## ScFeSb [P6₃mc, no. 186]
DFT-r2SCAN results
net magnetic moment μ: 0.63 μ_B/atom

## mercuric oxide (HgO) [F4̄3m, no. 216]
DFT-HSE06 results
remark: doubtful: it includes the strain energy of another functional's geometry
ΔE relative to the B1 phase: -49.14 meV per atom

## Ca4Cd2As2BiSb [Cm], on the lattice of Ca4Mg2As2BiSb
DFT-r2SCAN results
directional harmonic mean hole mass ⟨1/mh*⟩⁻¹: 0.345 m_e

## HfMoTa₂Si₄ [Pmmm, no. 47]
DFT-PBEsol results
N(E) within ~0.2 eV of EF: 0.472 states/eV per atom

## H-type lanthanum disilicate, under uniaxial strain of +1.6% in the [010] direction, other dimensions fixed
DFT-r2SCAN results
remark: without LO-TO splitting
highest optical phonon frequency at Γ: 1024 cm⁻¹

## TlKIn₂O₂ [Cm, no. 8]
DFT-r2SCAN results
N(E) within ~0.2 eV of EF: 0.088 states/eV per atom

## Pd₉NiAg₂ [P4/mmm, no. 123], (001) plane strained biaxially by -1%
PBEsol+SOC results
remark: doubtful: the k-mesh, or the interpolation on it, may be too coarse
largest on-site spin moment: 0.776 μ_B

## Ni3Ga [I4/mmm], +1.5% uniaxial strain along [110], other dimensions held
DFT-r2SCAN results
average vF: 1.774 10⁵ m/s
strain energy: 2.261 meV per atom
stress along the uniaxial loading direction (positive for tension): 4.268 GPa

## rutile WO2 [P42/mnm], at 1.5 GPa
DFT-HSE06 results
N(E) within ~0.2 eV of EF: 0.148 states/eV per atom

## Ag₇Cd [Fm3̄m, no. 225]
DFT-HSE06 results
remark: doubtful
Hill shear modulus: 11.86 GPa
VRH-averaged elastic modulus E: 33.98 GPa
elastic stiffness constant C11: 87.97 GPa
elastic stiffness constant C44: 28.48 GPa
νH: 0.433
longitudinal acoustic velocity (polycrystalline average): 3.171 km s⁻¹

## CsSrCaO₆I [R3, no. 146]
DFT (LDA) results
directional harmonic mean hole mass ⟨1/mh*⟩⁻¹: 3.388 m_e

## Ti₂MnRh₂AuGa₂ [P4̄m2, no. 115]
AM05 results
N(E) within ~0.2 eV of EF: 0.459 states/eV per atom

## stannite-type copper zinc silicon sulfide
DFT-r2SCAN results
computed minimum vertical band gap: 1.681 eV
experimental value: Cu2ZnSiS4 (wurtz-stannite, Pmn21): smallest direct gap 3.48 eV (single crystal, E parallel to c, extrapolated to 0 K, piezoreflectance)

## As₂O₂Te [I4/mmm, no. 139]
DFT-PBEsol results
remark: without LO-TO splitting
highest optical phonon frequency at Γ: 394 cm⁻¹

## Ca₂WInO₆ [Fm3̄m, no. 225], under an applied pressure of 4 GPa
LAK results
remark: doubtful: the average over energy may be far from the value at the Fermi level itself, and can even change the other way
N(E) within ~0.2 eV of EF: 0.725 states/eV per atom

## PbCdSe2 [Pmmn]
sX-LDA results
volume: 28.4 Å³ per atom

## α-carbon tetrafluoride, (001) plane strained biaxially by +0.5%
HSE06+D3 results
a-axis lattice constant: 8.563 Å
unit-cell parameter b: 4.325 Å
cell parameter along the c axis: 8.392 Å
crystallographic density Dx: 2.166 g/cc
avg. NN distance rNN: 1.326 Å
shortest C nearest-neighbour distance: 1.325 Å
experimental value: CF4 (C2/c): a = 8.435, b = 4.32, c = 8.48 Å (diffraction, on the paper's own axes)

## MnScSb₂ [P3̄m1, no. 164]
PET-OMat-S (machine-learned potential) results
bulk elastic modulus: 60 GPa

## Ti₄CoAu₈Al₃ [P4/mmm, no. 123], under an applied pressure of 8 GPa
DFT-HSE06 results
volume: 15.6 Å³ per atom

## NaTbO₂ [R3̄m, no. 166]
MACE-MPA-0 (machine-learned potential) results
remark: without LO-TO splitting
highest optical phonon frequency at Γ: 458 cm⁻¹

## FeNiSb [P6̄2m, no. 189]
BEEF-vdW results
remark: not the ground state
N(E) within ~0.2 eV of EF: 0.852 states/eV per atom
degree of spin polarisation around EF: -46.11 %
largest on-site spin moment: 2.400 μ_B

## La₂RuFeSi₄ [Amm2, no. 38]
DFT-r2SCAN results
N(E) within ~0.2 eV of EF: 0.484 states/eV per atom

## MnSi [Pm-3m]
PET-OMat-S (machine-learned potential) results
longitudinal acoustic velocity (polycrystalline average): 6.472 km s⁻¹
aggregate shear-wave velocity VS: 2.952 km s⁻¹
Debye temperature (elastic): 444.8 K
experimental value: MnSi (B20, P213): Debye temperature 534 K (polycrystal, calorimetric, low-temperature fit, 2-18 K, relaxation calorimetry)

## SrPtH₄ [Immm, no. 71]
HISS results
computed minimum vertical band gap: 3.319 eV
directional harmonic mean hole mass ⟨1/mh*⟩⁻¹: 0.571 m_e
Hill shear modulus: 18.93 GPa
VRH-averaged elastic modulus E: 49.34 GPa
νH: 0.304
longitudinal acoustic velocity (polycrystalline average): 3.230 km s⁻¹

## MnCu₁₄Sn [P4/mmm, no. 123], in the unit cell of MnNi₁₄Sn
DFT-PBEsol results
net magnetic moment μ: 0.25 μ_B/atom

## ordered MnSe₀.₇₅S₀.₂₅ [P4̄3m, no. 215]
DFT-r2SCAN results
remark: not the ground state
lowest zone-center optical phonon frequency (negative if imaginary): 62.67 cm⁻¹

## Zr₃W₃Ir₂ [Pmm2, no. 25], in the unit cell of Zr₃Nb₃Ir₂
DFT-PBEsol results
N(E) within ~0.2 eV of EF: 0.723 states/eV per atom

## SnSc₄Te₇ [P3̄m1, no. 164]
r2SCAN+rVV10 results
remark: doubtful: two programs disagree under rev-vdW-DF2
cell parameter along the c axis: 24.17 Å

## Zr₃ZnP [Cmcm, no. 63]
DFT-r2SCAN results
remark: doubtful: it relaxed to a cell whose proportions differ from the given one's by over 8%
N(E) within ~0.2 eV of EF: 0.795 states/eV per atom
Hill shear modulus: 45.24 GPa
VRH-averaged elastic modulus E: 119.6 GPa
νH: 0.322
longitudinal acoustic velocity (polycrystalline average): 5.317 km s⁻¹
aggregate shear-wave velocity VS: 2.725 km s⁻¹

## MgHgCdS₃ [P3m1, no. 156]
DFT-r2SCAN results
me*: 0.15 m_e

## KTlMnSnI₆ [R3, no. 146]
DFT-PBEsol results
me*: 0.65 m_e

## Co3Pd5 [P2/m]
DFT-r2SCAN results
remark: not the ground state
heat of formation: 0.03 eV atom⁻¹